First-principles data

HSE06 gives MgZn2Te3 (space group Cc) an enthalpy of formation of -0.75 eV/atom.

AMSET without the carriers' screening of phonons (r2SCAN's bands fitted to HSE06's, with spin-orbit coupling) predicts that orthorhombic Cd₃SeS₂ (space group Cmc2₁) (temperature: 600, bands: hse06, carriers: electrons, doping: 19) has a S (AMSET, ne = 10¹⁹ cm⁻³, T = 600 K) of -167 uV/K, a (S²σ)_max (n-type, T = 600 K, AMSET) of 3.5 μW/(cm K²), an n-type PF_max at 600 K (AMSET, best axis) of 3.7 μW/(cm K²), a ratio of the maximum n-type power factor along the best axis to the worst-axis power factor at the same carrier concentration (AMSET, 600 K) of 1.1 and a maximum n-type thermoelectric figure of merit at 600 K for an assumed κL of 0.18.

As measured, BiCo2BP2O10 (P21/m) has a volume of 10.92 Å³/atom (293 K, diffraction). r2SCAN+U gives monoclinic BiCo₂BP₂O₁₀ (space group P2₁/m) a volume of 10.9 A^3/atom.

r2SCAN+rVV10 gives the (111) face of thiospinel CuIr₂S₄ (space group Fd-3m) a vacuum work function of 4.95 eV.

r2SCAN+rVV10 predicts that orthorhombic Ac₄P₃S (space group Cmmm) has a G of 44 GPa and a modulus of elasticity of 110 GPa.

AMSET without the carriers' screening of phonons (r2SCAN's bands fitted to HSE06's, with spin-orbit coupling) predicts that tetragonal ordered Mg₀.₅Cd₀.₅SnP₂ (space group I-4) (temperature: 600, bands: hse06, carriers: electrons, doping: 19) has a S (AMSET, ne = 10¹⁹ cm⁻³, T = 600 K) of -152 uV/K, a (S²σ)_max (n-type, T = 600 K, AMSET) of 8.1 μW/(cm K²), an n-type PF_max at 600 K (AMSET, best axis) of 8.8 μW/(cm K²), a ratio of the maximum n-type power factor along the best axis to the worst-axis power factor at the same carrier concentration (AMSET, 600 K) of 1.3 and a maximum n-type thermoelectric figure of merit at 600 K for an assumed κL of 0.38.

r2SCAN gives the (10-11) surface of Nb2Ni3Ga (space group P63/mmc) a vacuum work function of 3.98 eV.

r2SCAN gives the (111) face of cubic Ti₆Al₂C (space group Fm-3m) a vacuum work function of 4.18 eV.

r2SCAN+rVV10 predicts that monoclinic CuAlTeSe (space group Cc) has a K0 of 66 GPa.

r2SCAN+rVV10 predicts that Sr2ZnMoO6 (space group I4/m) has a ρ of 5.85 g/cm³, an E_hull (compound itself excluded from the hull) of -13 meV atom⁻¹ and a cohesive energy per atom of 5.52 eV/atom.

PBEsol gives the (10-12) surface of HfBe2 (space group P6/mmm) a surface energy of 2.50 J m-2.

Boltzmann equation in r2SCAN+U, with Mg's mass set to 81 predicts that hexagonal Mg₂Sn₃O₈ (space group P6₃mc) (temperature: 300, mass of: Mg, mass: 81.0) has a relative coherence contribution to the lattice thermal conductivity at 300 K (BTE, r2SCAN+U, mass of one element modified) of 4.22 %, a 4ph share of the total scattering rate of heat-carrying phonons at 300 K (r2SCAN+U phonon BTE, mass substitution on one element) of 3.0 %, a phonon mean free path at 50% cumulative lattice thermal conductivity at 300 K (BTE, r2SCAN+U, one element's mass changed) of 71.6 nm, a lattice thermal conductivity along the a axis at 300 K from the Boltzmann transport equation using r²SCAN+U, with the mass of one element altered of 9.79 W/m·K, a r2SCAN+U phonon thermal conductivity in the b direction at 300 K from the Boltzmann transport equation with one element's atomic mass changed of 9.79 W/m·K and a lattice thermal conductivity along the c axis at 300 K (BTE, r2SCAN+U, one element's mass altered) of 5.66 W/m·K.

r2SCAN gives rhombohedral LaAu₈Bi₃ (space group R3m) a net magnetization of 0.00 Bohr magnetons per atom.

Boltzmann equation in PET-OMat, on a structure that the potential relaxed and DFT didn't gives tetragonal ZnMnSnO₄ (space group P4₁22) (temperature: 300) (remark: without scattering by spins) a κL along b at 300 K (BTE, MLIP) of 9.32 W/m·K and a κL along c at 300 K (MLIP-BTE) of 10.41 W/m·K.

r2SCAN predicts that cubic YPtSb (yttrium platinum antimonide) (space group F-43m) has a static εr of 19.3.

r2SCAN gives hexagonal CsHoO₂ (space group P6₃/mmc) (remark: 4f moments left out) a net magnetization of 0.00 Bohr magnetons per atom.